compound, symmetry, case, observed, theory, average volume per atom [A^3/atom]
TiPdAgIn, F-43m, -, -, GGA-PBE, 17.6
MgZnAl4O8, #216, "biaxial ε∥ = +3.6%, (001) plane", -, PET-OMAD-S (machine-learned potential), 9.8
Heusler ScCu2In, -, -, volume 16.09 Å³/atom (diffraction), GGA-PBE, 16.6
AgF, Pm-3m, -, AgF (Fm-3m): volume 14.89 Å³/atom (diffraction), PET-OMat-S (machine-learned potential), 13.8
WVN2, #194, -, -, GGA-PBE, 9.4
FeB-type TiSi, #62, P = 5 GPa, -, GGA-PBE, 14.4
HfZr5N6, C2/m, +1.5% uniaxial strain along [010], -, CHGNet 0.3.0 (machine-learned potential), 12.2
Ta2O5, #55, -, Ta2O5 (Pmmm): volume 12.73 Å³/atom (diffraction), SevenNet-0 (machine-learned potential), 18.6
chalcopyrite MgSiN2, -, -, -, PET-MAD-S 1.6 (machine-learned potential), 10.6
Cs2Pb2Br3I3, Pmmm, at 2 GPa, -, r²SCAN, 42.6
A15 Cr3Pt, -, initialized in the P42/mmc phase, volume 13.08 Å³/atom (diffraction), GGA-PBEsol, 12.3
Ru2Co2Cu3Al7, #99, P = 12 GPa, -, GGA-PBE, 12.1
Nb2TaCN2, I4mm, -, -, GGA-PBEsol, 10.7
wurtzite ZnS, P63mc, -, volume 19.81 Å³/atom (diffraction), SevenNet-0+D3(BJ) (machine-learned potential), 19.5
MgLa2O4, #139, "biaxial ε∥ = +0.8%, (001) plane", -, LAK, 14.0
wurtzite CdSe, -, -, volume 28.05 Å³/atom (diffraction), LDA, 27.6
CoIr3, #47, -, -, MACE-MPA-0 (machine-learned potential), 13.7
PbSnSSe, #38, [100] axis strained uniaxially by +0.8%, -, vdW-DF-C09, 26.0
In2PAs, P3m1, -0.5% uniaxial strain along [0001], -, LDA, 26.2
half-Heusler IrMnSb, F-43m, -, -, GGA-PBE, 19.0
Mg4SnSiO8, #12, -, -, MACE-MPA-0 (machine-learned potential), 11.0
YScTa2O8, #82, -, -, GGA-PBE, 11.9
PdCo2, #187, -, -, GGA-PBE, 12.6
WMo2Si6, #21, -, -, PET-OMat-S (machine-learned potential), 13.6
Ta3Sn, P63/mmc, -, Ta3Sn (Pm-3n): volume 18.36 Å³/atom (diffraction), GGA-PBE, 19.2
SnSi3CGe3, Cm, -, -, GGA-PBE, 20.0
Mg4HfN4, #215, -, -, GGA-PBEsol, 13.0
MoIr3, #221, -, MoIr3 (P63/mmc): volume 14.29 Å³/atom (diffraction), GGA-PBEsol, 14.3
beta′-AgZn, #221, -, volume 15.72 Å³/atom (diffraction), GGA-PBEsol, 15.1
MgZnO2, #31, [001] axis strained uniaxially by -0.8%, -, rigid-ion Morse (force field), 11.8
MgAl, #166, [1-100] axis strained uniaxially by -3%, -, GGA-PBEsol, 18.9
In2S3, #44, -, In2S3 (R-3c): volume 21.83 Å³/atom (diffraction), PET-MAD-S 1.6 (machine-learned potential), 26.6